PET-OMAD-S (machine-learned potential) run on PbSiGeC (R3m, #160) finished: lowest optical phonon frequency at Γ (imaginary shown as negative) = 74.38 1/cm
GFN1-xTB (tight binding) run on beta-Si3N4 (P63/m), at 15 GPa finished: theoretical energy gap = 5.26 eV; vs lab value: Si3N4 (amorphous) at ambient pressure: band gap 5.0 eV (approximate value)
LDA run on MnPS3 (C2/m, #12), -1.5% uniaxial strain along [100] finished: net magnetization = 0.00 μB/atom
PET-OMAD-S (machine-learned potential) run on Zn10CdCa (P6/mmm, #191) finished: mean atomic volume = 16.4 Å³ per atom
HSE06@PBE run on Nb2O5 (P2/m), -1% uniaxial strain along [010] finished: theoretical minimum direct energy gap = 4.538 eV; vs lab value: unstrained Nb2O5 (orthorhombic, Pbam): band gap 3.5 eV
PBE run on SnO2 (P6422) finished: mean atomic volume = 23.3 Å³ per atom; vs lab value: SnO2 (P42/mnm): volume 11.92 Å³/atom (diffraction)
Stillinger-Weber (force field) run on Cd6S5Se (P-4m2, #115) finished: G_Hill = 39.58 GPa, isotropic Young's modulus in the Voigt–Reuss–Hill (VRH) scheme = 97.26 GPa, elastic tensor component C11 = 115.1 GPa, elastic tensor component C12 = 26.37 GPa, elastic tensor component C13 = 37.57 GPa, elastic tensor component C33 = 104.1 GPa
PET-MAD-S 1.6 (machine-learned potential) run on ordered Cd0.5Zn0.5O (P-4m2, #115), +1.5% uniaxial strain along [100], other dimensions held (remark: without LO-TO splitting) finished: top zone-centre optical mode = 492 1/cm
PET-OMAD-S (machine-learned potential) run on Ge4PbC3 (P3m1) finished: enthalpy of formation = 0.80 eV/atom
SevenNet-0 (machine-learned potential) run on Hf6C5N (P-3m1) finished: enthalpy of formation = -1.16 eV/atom
MACE-MPA-0 (machine-learned potential) run on Ni4YCsAs4 (C2/m, #12) finished: mean atomic volume = 21.1 Å³ per atom
PBEsol run on ZnBaRb2F6 (P4/mmm, #123) finished: lowest optical phonon frequency at Γ (imaginary shown as negative) = -181.0 1/cm, direction-averaged optical dielectric constant = 2.221
PBE run on TiSiO4 (F-43m) finished: incompressibility = 112 GPa
r2SCAN run on ordered W0.75Mo0.25O3 (Pmm2, #25), -1.6% biaxial strain in the (001) plane finished: strain-induced change in total energy = 9.425 meV per atom, average in-plane stress (tensile positive) = -6.549 GPa
PBEsol run on rock-salt PbSe (Fm-3m, #225), -1% biaxial strain in the (111) plane finished: mean atomic volume = 29.4 Å³ per atom; vs lab value: unstrained PbSe (Fm-3m): volume 28.67 Å³/atom (298 K, diffraction)
r²SCAN+D3(BJ) run on MoWS2Se2 (P3m1) finished: mean atomic volume = 19.2 Å³ per atom
rev-vdW-DF2 run on CdSn3S4 (P4mm), at 2 GPa finished: relative volume variation = -7.529 %
GFN1-xTB (tight binding) run on Si7C3Ge4 (Imm2) finished: mean atomic volume = 17.1 Å³ per atom
PBEsol run on Hf2PbBaO6 (P4/mmm, #123) finished: mean atomic volume = 14.3 Å³ per atom
rev-vdW-DF2 run on ordered CdSe0.5Te0.5 (Pmmn, #59) finished: electronic DOS in a window of about ±0.2 eV centered on the Fermi energy = 0.354 states/eV per atom
PBE run on NbZrO4 (P-4m2), -1.5% biaxial strain in the (110) plane finished: electronic DOS in a window of about ±0.2 eV centered on the Fermi energy = 0.645 states/eV per atom, strain-induced change in total energy = 5.573 meV per atom, average in-plane stress (tensile positive) = -5.397 GPa
PBE run on ordered AlP0.6As0.4 (I-4m2, #119) finished: mean atomic volume = 21.9 Å³ per atom
RPBE run on CsCl-type AlRu, at 2.5 GPa finished: mean atomic volume = 13.6 Å³ per atom; vs lab value: AlRu (Pm-3m) at ambient pressure: volume 13.39 Å³/atom (diffraction)
rVV10 run on ordered W0.25Mo0.75O3 (Pm, #6), +1.5% biaxial strain in the (001) plane, other dimensions held finished: electron effective mass m* = 1.15 m_0